First-principles data

tetragonal CaCu$_2$O$_2$ in I4$_1$/amd was studied in MACE-MPA-0 (machine-learned potential), where its atomic volume equals 13.6 Å3/atom.

orthorhombic NiV$_2$O$_6$ in Amm2 was studied in DFT (PBEsol), where its atomic volume equals 14.0 Å3/atom. When NiV2O6 (P-1) is measured, the volume is 10.88 Å³/atom (diffraction).

tetragonal Pd$_8$Au in I4/mmm was studied in DFT (r2SCAN), where its atomic volume equals 15.2 Å3/atom.

MnPdAl2 in P4/mmm was studied in DFT (PBEsol), where its atomic volume equals 13.4 Å3/atom.

Within BEEF-vdW, orthorhombic Sr$_2$Mg$_5$Ag$_5$ in Pmmm is found to have an atomic volume of 24.6 Å3/atom.

Within DFT (r2SCAN), CaZrIr2 in P4/mmm is found to have an atomic volume of 18.8 Å3/atom.

Within MS-B86bl, Mg3ZnCd2Se3Te3 in Cm is found to have an atomic volume of 30.3 Å3/atom.

PdCoIn4 in P4/mmm was studied in HSE12s, where its atomic volume equals 20.5 Å3/atom.

Within PET-OMAD-S (machine-learned potential), monoclinic La$_4$RuAu in C2/c is found to have an atomic volume of 28.1 Å3/atom.

hexagonal Ca$_3$PdIn$_3$Sn$_2$ in P$\bar{6}$2m was studied in DFT (PBEsol), where its atomic volume equals 24.6 Å3/atom.

Within DFT (PBEsol), Li6NCl3 in P-3m1 is found to have an atomic volume of 13.9 Å3/atom.

LuAlF6 in Fm-3m was studied in DFT (r2SCAN), where its atomic volume equals 15.2 Å3/atom.